UNi5 (F-43m); hybrid DFT (HSE06) (remark: doubtful: it includes the strain energy of another functional's geometry); formation energy from the elements -0.16 eV atom⁻¹; vs measured: formation enthalpy = -237.2 kJ/mol (295 K, solution calorimetry in liquid aluminium)
In4S3Se2Te (Cm), As replacing Se (As_Se) (site 1 of 2), 1 out of 6; r2SCAN+D3(BJ); ΔE_sub 1.78 eV
Sr2AlNbO6 (Fm-3m); hybrid DFT (HSE06); calculated energy gap between occupied and unoccupied states 4.583 eV
Sr2Cu4Ga3Sn (P-4m2); WC; average DOS within approximately ±0.4 eV of the Fermi level 0.453 states/eV per atom
NiAu2Sn4 (C2/m), (110) facet, thickness t = 7.7 Å; DFT (LDA) (remark: doubtful: it includes the strain energy of another functional's geometry); surface energy σ 0.92 J/m²
LaCo2 (P6/mmm), (11-20) facet, thickness t = 3.9 Å; AM05; average DOS within approximately ±0.2 eV of the Fermi level 1.705 states/eV per atom; spin polarization near E_F -65.92 %; max. atomic spin moment m_s 1.261 μB
Hf4Nb2TiC7 (Imm2), Ge replacing C (Ge_C) (site 3 of 7), 1 out of 14; DFT (r2SCAN); average DOS within approximately ±0.4 eV of the Fermi level 0.251 states/eV per atom
Cs4HClBr2 (P2/m), Te replacing Br (Te_Br) (site 2 of 2), 1 out of 8; DD-r2SCANH; calculated energy gap between occupied and unoccupied states 3.101 eV; net spin magnetic moment per cell 1 μB; max. atomic spin moment m_s 0.828 μB